{"formula": "Au₂AsPSe₈", "sg": "#1", "xc": "rVV10", "volume per atom [Å^3/atom]": 29}
{"formula": "BaCaIrAgN", "sg": "Imma", "case": "+0.5% biaxial strain in the (001) plane", "xc": "DFT (r2SCAN)", "volume per atom [Å^3/atom]": 23}
{"formula": "MgHgZn₂Te₄", "sg": "#121", "xc": "SevenNet-0 (machine-learned potential)", "volume per atom [Å^3/atom]": 32}
{"formula": "CsSnTeS₂", "sg": "#1", "xc": "DFT (r2SCAN)", "volume per atom [Å^3/atom]": 37}
{"formula": "MgSnO3", "sg": "P21/m", "case": "-1.5% biaxial strain in the (001) plane", "xc": "rVV10", "volume per atom [Å^3/atom]": 14}
{"formula": "Cu₂CdSnS₂Se₂", "sg": "#5", "case": "(001)-plane biaxial strain: +1.5%", "xc": "DFT (PBEsol)", "volume per atom [Å^3/atom]": 23}
{"formula": "Gd₃ZrO", "sg": "#115", "xc": "HSE12s", "volume per atom [Å^3/atom]": 24}
{"formula": "ZrGeO₄", "sg": "#141", "xc": "rigid-ion Morse (force field)", "volume per atom [Å^3/atom]": 12, "experimental value": "ZrGeO4 (I41/a): volume 10.41 Å³/atom (diffraction)"}
{"formula": "Zr₂SnS₅Se", "sg": "#156", "case": "3 GPa", "xc": "r2SCAN+rVV10", "volume per atom [Å^3/atom]": 22}
{"formula": "Hf₄N₃O", "sg": "#65", "xc": "MACE-MPA-0 (machine-learned potential)", "volume per atom [Å^3/atom]": 12}
{"formula": "BaAg2O2", "sg": "I41/amd", "xc": "DFT (r2SCAN)", "volume per atom [Å^3/atom]": 19}
{"formula": "ScMo₂B₄", "sg": "#71", "xc": "r2SCAN+rVV10+SOC", "volume per atom [Å^3/atom]": 10}
{"formula": "Tl₂SBr₅Cl", "sg": "#107", "xc": "PET-OMAD-S (machine-learned potential)", "volume per atom [Å^3/atom]": 28}
{"formula": "YPSe₄", "sg": "#2", "case": "1.5 GPa", "xc": "rVV10", "volume per atom [Å^3/atom]": 26}
{"formula": "Ca₂Zn₃O₅", "sg": "#160", "xc": "MACE-MPA-0 (machine-learned potential)", "volume per atom [Å^3/atom]": 15}
{"formula": "PtAu₃", "sg": "#12", "xc": "HISS+SOC", "volume per atom [Å^3/atom]": 17}